Computed values

hexagonal HfMoN2 in P-6m2, #187, at 12 GPa / LAK / volume: 11 Å³ per atom
monoclinic PtPd3Ge2Si2 in Pm, #6, +4.5% shear strain between [010] and [001] / MACE-MPA-0 (machine-learned potential) / energy relative to the unstrained cell: 5.326 meV/atom / shear stress: 2.421 GPa
orthorhombic ordered VMoGe1.5Si2.5 in Amm2, #38, on the lattice of Nb2Mo2Ge3Si5 / DFT (PBEsol) / density of states within about 0.4 eV of the Fermi level: 0.380 states/eV per atom
trigonal Hf2ZrO6 in P-3m1, #164 / r2SCAN meta-GGA / volume: 11 Å³ per atom
Na2TaNbO6 in R3, +0.75% shear strain between [1-100] and [0001] / PBE0@PBE / calculated smallest direct gap: 7.043 eV
orthorhombic SnHfN2 in Ima2, #46 / DFT (PBE) / calculated smallest direct gap: 1.677 eV
beta-WP2 / DFT-LDA / density of states within about 0.2 eV of the Fermi level: 0.177 states/eV per atom
orthorhombic ScHf2Nb in Pmm2, #25, +1.5% biaxial strain in the (001) plane / DFT (PBE) / lattice constant a: 3.165 Å / lattice constant b: 5.063 Å / lattice constant c: 5.470 Å / density: 9.375 g/cm³ / mean distance to the nearest neighbour: 3.082 Å / shortest distance from Hf to its first shell of neighbours: 3.063 Å
InGa3N3As in P3m1 / PET-OMat-S (machine-learned potential) / bulk modulus: 107 GPa
CO2 in C2/c / PET-OMAD-S+D3(BJ) (machine-learned potential) / volume: 8 Å³ per atom [experimental value: CO2 (Pa-3): volume 14.82 Å³/atom (150 K, diffraction)]
VCrCl6, sheet, +1% uniaxial strain in its plane, at right angles to a shortest lattice vector, other dimensions held / r2SCAN meta-GGA (remark: doubtful: a control may not isolate what it is meant to, or may not be quite as described) / ionization potential: 6.6 eV
tetragonal ordered Sc0.25In0.25Al0.5N in I-4, #82, -3% biaxial strain in the (001) plane / DFT (PBEsol) / lattice constant a: 4.546 Å / lattice constant c: 9.433 Å / density: 4.595 g/cm³ / mean distance to the nearest neighbour: 1.945 Å / shortest distance from In to its first shell of neighbours: 2.141 Å / longest distance from In to its first shell of neighbours: 2.141 Å